SrO (strontium oxide) in P4/nmm, no. 129 | r2SCAN+rVV10 | volume: 16.1 Å³ per atom [expt.: SrO (Fm-3m): volume 14.99 Å³/atom (diffraction)]
Mg2ZrO4 (magnesium zirconium oxide) in C2/m, no. 12 | SevenNet-0 (machine-learned potential) | bulk modulus: 125 GPa
Ba2CuNiO4 (barium copper nickel oxide) in C2/m, no. 12, biaxial ε∥ = -3%, (001) plane | HSE06 (remark: without LO-TO splitting) | highest zone-center phonon frequency: 599 cm⁻¹
MgCu2Zn intermetallic in Fm-3m, no. 225, using the MgAg2Zn cell parameters | LDA | density of states within about 0.2 eV of the Fermi level: 0.286 states/eV per atom | mean Fermi velocity: 11.98 10⁵ m/s | elastic constant C11: 48.04 GPa | elastic constant C12: 36.45 GPa | elastic constant C44: -2.80 GPa
Ca3CdO4 (calcium cadmium oxide) in Pmmm, no. 47, biaxial ε∥ = -1.5%, (001) plane | PET-OMAD-S+D3(BJ) (machine-learned potential) | volume: 12.7 Å³ per atom
HfInS (hafnium indium sulfide) in P4/nmm, no. 129 | rev-vdW-DF2 | density of states within about 0.2 eV of the Fermi level: 0.385 states/eV per atom
NaFePb2O6 in R3 | MACE-MPA-0 (machine-learned potential) | lowest optical phonon at the zone centre (negative if imaginary): 94.65 cm⁻¹
ZrSnO4 in Cmmm, 1 + 1 superlattice | r²SCAN | mean distance from Zr to its 6 nearest neighbours: 2.098 Å
SnGe2SiO8 in C2/m | r²SCAN | hole mass (harmonic mean over directions): 1.386 m_e | shear modulus (Hill average): 146.4 GPa | Young's modulus (Hill average): 367.5 GPa | Poisson's ratio (Hill average): 0.255 | longitudinal speed of sound in a polycrystal: 8.559 km/s
Ba2CuO2F in R-3m, no. 166 | SevenNet-l3i5 (machine-learned potential) | volume: 22.7 Å³ per atom
SrPtGe3 (strontium platinum germanide) in I4mm, no. 107, using the SrNiGe3 cell parameters | PBEsol | lowest optical phonon at the zone centre (negative if imaginary): 96.30 cm⁻¹
ScCuOS in R-3m, no. 166 | MACE-MPA-0 (machine-learned potential) | bulk modulus: 113 GPa